[LAK] TiPtTe₄ (titanium platinum telluride) (P2/m, monoclinic), external pressure of 0.5 GPa: average DOS within approximately ±0.2 eV of the Fermi level = 0.478 states/eV per atom
[SCAN] SnCs₂Cl₂At₂ (I4/mmm, tetragonal), external pressure of 0.5 GPa: volume per atom = 42.2 Å3/atom
[r²SCAN] Heusler GaRu₂Ti (Fm3̄m, cubic): single-crystal elastic constant C44 = 111.5 GPa, Poisson's ratio (Voigt–Reuss–Hill average) = 0.312, polycrystalline longitudinal elastic wave velocity v_l = 6.197 km s⁻¹, S-wave velocity of the polycrystalline material = 3.242 km s⁻¹, Debye temperature (elastic) = 448.4 K
[r²SCAN] La₂YAlO₆ (lanthanum yttrium aluminum oxide) (I4/m, tetragonal), cell parameters taken from La₂ScAlO₆: mean NN distance = 2.000 Å, avg. NN distance at the Y site (6 neighbors) = 2.147 Å
[r2SCAN+D3(BJ)+SOC] USbAsO6, sheet, +3% biaxial strain in its plane (remark: doubtful): conduction band minimum below the vacuum level = 4.62 eV
[HSE] Lu₄ZrSn₃O₁₄ (lutetium zirconium tin oxide) (R3̄m, rhombohedral): density = 8.226 g/cm³, mean NN distance = 2.098 Å, lattice parameter a = 7.302 Å, length of lattice vector c = 17.98 Å, avg. NN distance at the Zr site (6 neighbors) = 2.074 Å
[GFN1-xTB (tight binding)] SnSi4C5 (Cm): bulk modulus B = 195 GPa
[mBEEF] C₂₈H₃₂CdO₉ (C2, monoclinic), external pressure of 3 GPa (remark: doubtful): hole conductivity effective mass (directional harmonic mean) = 5.893 m0
[DFT-LDA] BaZrAs₂ (barium zirconium arsenide) (P6₃/mmc, hexagonal) (remark: doubtful: it includes the strain energy of another functional's geometry): ΔH_f = -1.21 eV per atom
[DD-RSH-CAM] SrReF₆ (strontium rhenium fluoride) (R3̄m, rhombohedral), cell parameters taken from BaReF₆: net spin moment = 0.38 μB per atom
[rev-vdW-DF2] Ti₄O₄TeS₃ (I4mm, tetragonal): volume per atom = 14.8 Å3/atom
[SevenNet-0 (machine-learned potential)] Mn-Pt compound Mn₃Pt (P4̄m2, tetragonal), -0.8% axial strain in the [100] direction (remark: doubtful): E_strained − E_unstrained = 0.218 meV per atom, uniaxial stress (tension positive) = -0.669 GPa
[HISS] C₁₈H₁₂N₄ (P1̄, triclinic), external pressure of 0.5 GPa (remark: doubtful): hole conductivity effective mass (directional harmonic mean) = 0.765 m0
[HSE03] USbTe (I4/mmm): theoretical bandgap energy = 0.00 eV [experimental value: USbTe (P4/nmm): band gap = 0 eV (a metal, no gap)]
[DFT-LDA] rutile VO2 (P42/mnm): net spin moment = 0.33 μB per atom
[r²SCAN] MnTeS2 (R-3m), +1% biaxial strain in the (0001) plane: net spin moment = 1.07 μB per atom
[r2SCAN-L] TiH₄ (titanium hydride) (C2/c, monoclinic), external pressure of 2 GPa: average DOS within approximately ±0.2 eV of the Fermi level = 0.077 states/eV per atom
[SevenNet-l3i5+D3(BJ) (machine-learned potential)] Bi₂Zn₃S₂Cl₈ (C2/m, monoclinic): shear modulus (VRH average) = 13.07 GPa, aggregate Young's modulus Y (VRH) = 34.96 GPa, Poisson's ratio (Voigt–Reuss–Hill average) = 0.337
[MACE-MPA-0 (machine-learned potential)] NiAu5In2 (Pmm2): shear modulus (VRH average) = 17.44 GPa, aggregate Young's modulus Y (VRH) = 49.70 GPa, Poisson's ratio (Voigt–Reuss–Hill average) = 0.424, polycrystalline longitudinal elastic wave velocity v_l = 3.007 km s⁻¹, S-wave velocity of the polycrystalline material = 1.090 km s⁻¹, Debye temperature (elastic) = 140.6 K
[GGA-PBEsol] Fe6GaCd (P4/mmm): net spin moment = 1.79 μB per atom
[GGA-PBEsol] BaCuSi2 (Cmcm): volume per atom = 20.5 Å3/atom
[GGA-PBEsol] Ga3AlSbAs3 (P3m1): single-crystal elastic constant C44 = 30.11 GPa, Poisson's ratio (Voigt–Reuss–Hill average) = 0.261, calculated Vickers hardness (empirical relation) = 5.485 GPa, polycrystalline longitudinal elastic wave velocity v_l = 4.740 km s⁻¹, S-wave velocity of the polycrystalline material = 2.695 km s⁻¹, Debye temperature (elastic) = 308.4 K
[HSE] Ag₂Cr₂SnS₆ (silver chromium tin sulfide) (C2/m, monoclinic), C2/m ordering, 33% unlike pairs: maximum local spin moment = 3.092 μB
[revTPSS] Hf₂PtNiSi₄ (hafnium platinum nickel silicide) (Pm, monoclinic): average DOS within approximately ±0.2 eV of the Fermi level = 0.277 states/eV per atom